When CaLaBi (I4/mmm) is calculated with anisotropic Eliashberg theory in r2SCAN, the r2SCAN superconducting critical temperature from the anisotropic Eliashberg equations is 0.0 K.
When Hg3Te2Br2 (I213) is calculated with r2SCAN+rVV10, the E_form is -0.41 eV/atom.
We ran HSE06 on SrCu2GeSe4 (Ama2) and found that its computed minimum direct energy gap is 1.19 eV.
We ran r2SCAN on tetragonal NaCa2MgPd2Cd4 (No. 127) and found that its atomic volume is 22.5 Å3/atom.
We ran r2SCAN+rVV10 on trigonal TlPb3Se3F (No. 156) and found that its net magnetization is 0.00 μ_B/atom.
We ran r2SCAN+D4, averaged at 300 K on trigonal ZnZrS2Cl2 (No. 164) and found that its average effective mass of holes is 0.51 m₀.
We ran r2SCAN on cubic Y3GaC (No. 221) and found that its mass per unit volume is 5.06 g cm⁻³, its formation energy ΔE_cp relative to the most competing phases is 8 meV atom⁻¹ and its electronic density of states at the Fermi level N(E_F) is 0.07 per eV per atom.
We ran r2SCAN+rVV10 on cubic Cs2LiAlCl6 (No. 225) and found that its E_form is -2.17 eV/atom.
We ran r2SCAN on monoclinic PbLaSbTe4 (No. 10) and found that its computed minimum direct energy gap is 0.42 eV.
When Li2Ni2TiO5 (C2/m) is calculated with r2SCAN, the maximum magnetic moment on an individual atom is 1.62 μB, the magnetic polarization J is 0.00 T and the ferromagnetic stabilization energy relative to the lowest competing magnetic order is -3 meV per magnetic atom.
We ran r2SCAN on Na2Ni3S4 (P1) and found that its E_form is -0.67 eV/atom.
When tetragonal CuN3 (No. 141) is calculated with r2SCAN, the atomic volume is 12.6 Å3/atom.
When tetragonal SrNi2P2 (No. 123) is calculated with r2SCAN, the computed bandgap energy is 0.00 eV. In experiments on SrNi2P2 (Immm), the band gap is 0 eV (a metal, no gap).
When tetragonal Tl(CN)2 (No. 88) is calculated with r2SCAN, the E_form is 0.57 eV/atom.
When rhombohedral Bi2InSe4I (No. 160) is calculated with r2SCAN+rVV10, the formation energy ΔE_cp relative to the most competing phases is 32 meV atom⁻¹.
We ran r2SCAN on TiMo3B4 (Amm2) and found that its atomic volume is 10.3 Å3/atom.
We ran r2SCAN, at 0 K, by one route on rhombohedral Na2TiMoO6 (No. 146) and found that its spontaneous polarization P_s is 66.7 μC/cm2.
We ran r2SCAN on BeP (I4/mmm) and found that its net magnetization is 0.00 μ_B/atom.
When BeAl3ZrO3(BO3)3 (R32) is calculated with r2SCAN, the E_form is -2.96 eV/atom.
When Na2CaTe2O8 (P2) is calculated with r2SCAN, the mass per unit volume is 3.82 g cm⁻³ and the cohesive energy is 4.04 eV/atom.
When tetragonal Rb2TaNbN4 (No. 82) is calculated with r2SCAN+rVV10 with independent particles and HSE06's gap, at long wavelengths, the zero-frequency birefringence at the independent-particle level is 0.005 and the static refractive index in the independent-particle approximation is 2.33.
When trigonal ordered In0.5Ga1.5Se3 (No. 144) is calculated with r2SCAN, the E_form is -0.69 eV/atom.
We ran a calculation of effective masses (r2SCAN on HSE06's structure, without spin-orbit coupling) on orthorhombic CaGaAlO4 (No. 74) and found that its minimum eigenvalue of the hole effective-mass tensor is 4.49 m₀, its hole effective mass in the heaviest direction is 5.71 m₀, its energy separation to the next band at the valence band maximum is 0.13 eV, its minimum interband spacing to the next-higher band over near-edge electron states is 2.30 eV and its smallest energy separation to the next band among states near the valence band maximum is 0.00 eV.
We ran r2SCAN+rVV10 on monoclinic MgNbC2O5 (No. 12) and found that its atomic volume is 13.2 Å3/atom.
We ran r2SCAN on triclinic Y2Zr3O9 (No. 1) and found that its atomic volume is 12.5 Å3/atom.
We ran r2SCAN+rVV10 on Tl2Mo2O7 (P-1) and found that its mass per unit volume is 6.63 g cm⁻³, its formation energy ΔE_cp relative to the most competing phases is -2 meV atom⁻¹ and its cohesive energy is 5.19 eV/atom.
We ran derived from harmonic phonons (r2SCAN+U, with PBEsol+U's Born charges) on γ-LiFeO2 (I41/amd) and found that its harmonic C_V per unit volume at 298 K from r2SCAN with a Hubbard U correction is 3.55 MJ/(m³·K).
We ran r2SCAN+rVV10 on hexagonal TlScSe2 (No. 194) and found that its net magnetization is 0.00 μ_B/atom.
When BaCO3 (Pmmn) is calculated with HSE06, the computed bandgap energy is 6.47 eV.
When triclinic InC2N3 (No. 2) is calculated with optB86b-vdW, the net magnetization is 0.00 μ_B/atom.
When triclinic NaSbBr2F2 (No. 2) is calculated with r2SCAN, the E_form is -1.87 eV/atom.
When HfPdAu2 (I4/mmm) is calculated with r2SCAN, the atomic volume is 17.2 Å3/atom.